We ran Buckingham (force field) on rutile titania [P4₂/mnm] (+1.5% [001] uniaxial strain) and found that its volume is 10 Å³/atom. Measurements on unstrained TiO2 (P42/mnm) find a volume of 10.41 Å³/atom (diffraction).

When ordered Hf₀.₅Zr₀.₅Mo₂ [F-43m] (at 10 GPa) is calculated with DFT (PBE), the volume is 17 Å³/atom.

When Sc₃YIn₂Ga₃Sb₉ [P31m] is calculated with MACE-MPA-0 (machine-learned potential), the volume is 26 Å³/atom.

We ran DFT (PBE) on Ta3N5 [Cmcm] (-0.8% biaxial strain in the (001) plane) and found that its volume is 13 Å³/atom. Measurements on unstrained Ta3N5 (Cmcm) find a volume of 12.82 Å³/atom (diffraction).

We ran DFT (PBE) on TaV2MoSe6 [R3] (remark: doubtful) and found that its volume is 20 Å³/atom.

When ordered In₀.₅Al₀.₅Sb [P-6m2] is calculated with DFT (PBEsol), the volume is 31 Å³/atom.

We ran DFT (PBEsol) on BaAl₄ [I4/mmm] (at 4 GPa) and found that its volume is 22 Å³/atom.

When SnSi₂Ge₃ [Cc] is calculated with r2SCAN meta-GGA, the volume is 23 Å³/atom.

When shandite-type Ni₃Pb₂Se₂ (biaxially strained by -0.75% in the (10-10) plane) is calculated with MACE-MPA-0 (machine-learned potential), the volume is 19 Å³/atom. When unstrained Ni3Pb2Se2 (R-3m) is measured, the volume is 18.59 Å³/atom (diffraction).

When GeSb₂Se₄ [I-4m2] is calculated with MACE-MPA-0 (machine-learned potential), the volume is 27 Å³/atom.

We ran DFT (PBE) on Ca₂ScVO₆ [I4/m] (biaxially strained by -2% in the (001) plane) and found that its volume is 11 Å³/atom.

We ran DFT (PBEsol) on B3 aluminium arsenide and found that its volume is 23 Å³/atom. Measurements on AlAs (F-43m) find a volume of 22.67 Å³/atom (diffraction).

When ordered Cd₀.₅Zn₀.₅Te [P-4m2] is calculated with DFT (PBEsol), the volume is 31 Å³/atom.

We ran PET-OMAD-S+D3(BJ) (machine-learned potential) on Sc₂GaAlN₄ [P3m1] (biaxially strained by -2% in the (0001) plane) and found that its volume is 12 Å³/atom.

We ran DFT (PBEsol) on PtNi₅Ge₂Si₄ [Pm] (biaxially strained by +1.5% in the (010) plane) and found that its volume is 12 Å³/atom.

When ordered WSe₁.₇₅Te₀.₂₅ [Cm] (+1.6% [010] uniaxial strain) is calculated with PET-OMat-S+D3(BJ) (machine-learned potential), the volume is 21 Å³/atom.

We ran PET-OMAD-S (machine-learned potential) on ScInGaN₃ [P-3m1] and found that its volume is 11 Å³/atom.

When ordered Sn₀.₅Ge₀.₅ [C2/m] (biaxially strained by +0.75% in the (001) plane) is calculated with optB86b-vdW, the volume is 24 Å³/atom.

When SmPd₂Ga₂ [I4/mmm] is calculated with MACE-MPA-0 (machine-learned potential) (remark: doubtful: it relaxed to a cell whose proportions differ from the given one's by over 8%), the volume is 19 Å³/atom. As measured, SmPd2Ga2 (I4/mmm) has a volume of 18.52 Å³/atom (298 K, diffraction).

We ran DFT (PBE) on TiCoGe [P-62m] (biaxially strained by -1.2% in the (11-20) plane) and found that its volume is 14 Å³/atom.

When CdZn4Te5 [I-4m2] (at 2 GPa) is calculated with PET-OMat-S (machine-learned potential), the volume is 29 Å³/atom.

When cobalt monoxide [R3m] (biaxially strained by -2% in the (0001) plane) is calculated with MACE-MPA-0 (machine-learned potential), the volume is 12 Å³/atom. Measurements on unstrained CoO (Fm-3m) find a volume of 9.71 Å³/atom (diffraction).

When ordered WS₁.₅Se₀.₅ [P3m1] (+2% [11-20] uniaxial strain) is calculated with GFN1-xTB (tight binding), the volume is 18 Å³/atom.

We ran DFT (PBEsol) on Ti₂SnO₆ [C222] and found that its volume is 21 Å³/atom.